Computed values

tetragonal CuCo (#129) (pressurized to 10 GPa) was studied in WC, where its electronic DOS in a window of about ±0.2 eV centered on the Fermi energy equals 0.977 states/eV per atom, its mean carrier speed at the Fermi energy equals 3.041 10⁵ m/s, its spin polarization P close to the Fermi level equals -63.53 % and its highest spin moment of any atom equals 1.506 μB.
Within HSEsol, tetragonal SiS2 (#140) (in the SiSe2 lattice) is found to have an electron effective mass m* of 0.80 m0.
Within CHGNet 0.3.0 (machine-learned potential), monoclinic ordered Mg0.5Zn0.5TeO4 (#3) is found to have a Voigt–Reuss–Hill shear modulus of 46.26 GPa, an E_Hill of 121.2 GPa, a Poisson's ratio (Voigt–Reuss–Hill average) of 0.309, a longitudinal wave speed c_L in a polycrystal of 5.434 km/s, a transverse sound velocity v_t of the polycrystalline aggregate of 2.854 km/s and a Debye characteristic temperature from elastic data of 420.7 K.
Within r²SCAN, rhombohedral AgCo (#166) ((0001) biaxial strain, ε = +0.8%) is found to have a volume per atom of 14.5 Å³ per atom.
Within AM05, LuNi2 Laves phase (Fd-3m) is found to have a volume per atom of 14.1 Å³ per atom. Experimentally, it has a volume of 14.81 Å³/atom (diffraction).
Within HSE06, tetragonal SnPt2Pu2 (#127) is found to have a volume per atom of 23.1 Å³ per atom.
Within r²SCAN, WZrSiGe3 (C2) is found to have an average Zr-site bond length (14 nearest neighbors) of 2.984 Å.
tetragonal CoMoTiHf (#99) was studied in PBEsol+SOC, where its calculated E_gap equals 0.00 eV.
orthorhombic AuC2N3 (#63) was studied in PET-MAD-S 1.6+D3(BJ) (machine-learned potential) (remark: without LO-TO splitting), where its highest Γ-point phonon frequency equals 2373 cm⁻¹.
Pb2TeSe (P4/mmm) (on the lattice of Ba2TeSe) was studied in r²SCAN, where its ⟨d_NN⟩ equals 3.569 Å and its average Pb-site bond length (8 nearest neighbors) equals 3.569 Å.
Within r²SCAN, rhombohedral In2AgAu2Co (#160) is found to have a density of 10.37 g/cm3, a ⟨d_NN⟩ of 2.709 Å, an a-axis lattice constant of 4.482 Å, a c of 21.84 Å and an average Co-site bond length (7 nearest neighbors) of 2.864 Å.
Within PET-OMat-S (machine-learned potential), orthorhombic Al2NiCo (#51) (under biaxial strain of +2% in the (010) plane, other dimensions fixed) is found to have an energy relative to the unstrained structure of 9.999 meV/atom and an average in-plane normal stress (+ tensile, − compressive) of 6.465 GPa.